DFT results

orthorhombic gadolinium yttrium vanadium oxide GdY₃V₄O₁₆ (C222) by r2SCAN (remark: the magnetic order is undecided) → largest local moment 6.88 Bohr magnetons, saturation magnetization 0.25 T, lowest energy among non-FM spin configurations, referenced to FM 0.0 meV per magnetic atom
La3PN5 (I4/mcm) by r²SCAN+rVV10 → largest local moment 0.38 Bohr magnetons, saturation magnetization 0.09 T, absolute value of the spin polarization at E_F 81 %, lowest energy among non-FM spin configurations, referenced to FM 17 meV per magnetic atom
monoclinic zinc nickel oxide ZnNi₄O₅ (C2/m) by r2SCAN → largest local moment 1.59 Bohr magnetons, saturation magnetization 0.00 T, lowest energy among non-FM spin configurations, referenced to FM -124 meV per magnetic atom
tetragonal titanium tin nitride Ti₃SnN (P4/mmm) by PBEsol (remark: the magnetic order is undecided) → largest local moment 0.20 Bohr magnetons, saturation magnetization 0.15 T, absolute value of the spin polarization at E_F 12 %, lowest energy among non-FM spin configurations, referenced to FM 4 meV per magnetic atom
monoclinic sodium iridium oxide Na₂IrO₃ (C2/m) by r2SCAN (remark: the magnetic order is undecided) → largest local moment 0.45 Bohr magnetons, saturation magnetization 0.17 T, absolute value of the spin polarization at E_F 100 %, lowest energy among non-FM spin configurations, referenced to FM -1 meV per magnetic atom [experimental value: ordered moment = 0.22 μB (for Ir, zigzag order, neutron diffraction)]
tetragonal praseodymium manganese cobalt silicide PrMnCoSi₂ (I4̄m2) by r2SCAN (remark: 4f moments left out) → largest local moment 3.19 Bohr magnetons, saturation magnetization 0.00 T, absolute value of the spin polarization at E_F 0.00 %, lowest energy among non-FM spin configurations, referenced to FM -20 meV per magnetic atom
Sc6Co2Sn (Immm) by r2SCAN (remark: the magnetic order is undecided) → largest local moment 0.32 Bohr magnetons, saturation magnetization 0.00 T, absolute value of the spin polarization at E_F 4 %, lowest energy among non-FM spin configurations, referenced to FM 0.0 meV per magnetic atom
trigonal U₂N₂Se (P3̄m1) by r2SCAN → largest local moment 1.55 Bohr magnetons, saturation magnetization 0.00 T, absolute value of the spin polarization at E_F 0.00 %, lowest energy among non-FM spin configurations, referenced to FM -12.2 meV per magnetic atom [experimental value: ordered moment = 2.3 μB (for U, 4 K, neutron diffraction)]